Calculated properties

anatase-type ZrO<sub>2</sub> / HSE06 / calculated smallest valence-to-conduction band gap at the same k-point 5.749 eV [expt.: ZrO2 (monoclinic, P21/c): smallest direct gap 5.3 eV (electron energy loss spectroscopy)]